DFT results

1. CTe₂ (carbon ditelluride) (Pbcn): r2SCAN+rVV10 average volume per atom 34.1 Å^3/atom
2. MgSrO₄ (C2/m), P = 12 GPa: PET-MAD-S 1.6 (machine-learned potential) average volume per atom 10.9 Å^3/atom
3. Cu4P3Te4 (P-1): PET-OMAD-S (machine-learned potential) average volume per atom 21.7 Å^3/atom
4. In₂AlP₂As (P3m1), -1.6% biaxial strain parallel to (0001): r2SCAN average volume per atom 24.2 Å^3/atom
5. PdSn3 (Cmce), +1% biaxial strain in the (100) plane: PBEsol average volume per atom 22.6 Å^3/atom [measured: unstrained PdSn3 (Cmce): volume 22.45 Å³/atom (diffraction)]
6. Ta₂Cu₃ (I4/mmm): PBEsol average volume per atom 13.9 Å^3/atom
7. Ta₂Co₂Al (P4/mbm), +1.5% biaxial strain parallel to (001): r2SCAN average volume per atom 14.4 Å^3/atom
8. Au3In2 (P-3m1), -0.8% biaxial strain in the (10-10) plane: HSE06 average volume per atom 21.2 Å^3/atom
9. FeCoNi₂ (I4/mmm), +1.2% biaxial strain parallel to (001): r2SCAN average volume per atom 11.0 Å^3/atom
10. Ti₅Co₄Ag (P4/mmm), uniaxial [110] strain of +1%: PBEsol average volume per atom 13.4 Å^3/atom
11. MgSb2 (Cmce): PBEsol average volume per atom 27.8 Å^3/atom
12. ScCu₅Sb (P4/mmm): PET-MAD-S 1.6 (machine-learned potential) average volume per atom 15.7 Å^3/atom
13. IrGa₂O₆ (Pnnm), uniaxial [100] strain of -1%: MACE-MPA-0 (machine-learned potential) average volume per atom 11.1 Å^3/atom
14. MgLa₂Li₃Al₄ (P4̄m2): PBEsol average volume per atom 21.7 Å^3/atom
15. ScInSi₂O₇ (Imma), -1% biaxial strain parallel to (001): PBEsol average volume per atom 9.2 Å^3/atom
16. C3S8 (P-1): r2SCAN+D3(BJ) average volume per atom 20.5 Å^3/atom [measured: volume 20.98 Å³/atom (diffraction)]
17. Ti4MnPd3 (P4/mmm): HISS average volume per atom 14.9 Å^3/atom
18. ScHfRuIn (P4mm): PBEsol average volume per atom 18.8 Å^3/atom
19. MnRh2Ni6 (C2/m): SevenNet-0 (machine-learned potential) average volume per atom 11.8 Å^3/atom
20. Nb₂GaSi (P6₃/mmc): PBEsol average volume per atom 17.3 Å^3/atom
21. MnFe₈Ni₃ (Pmmm), P = 5 GPa: MEAM (force field) average volume per atom 11.4 Å^3/atom
22. HfTaW₂C₄ (C2/m), +1.6% biaxial strain parallel to (001): OFR2 average volume per atom 11.3 Å^3/atom
23. Ti₃Sn (Pm3̄m): PBEsol average volume per atom 17.4 Å^3/atom
24. In₇P₅Sb₂ (R3m): GFN1-xTB (tight binding) average volume per atom 28.5 Å^3/atom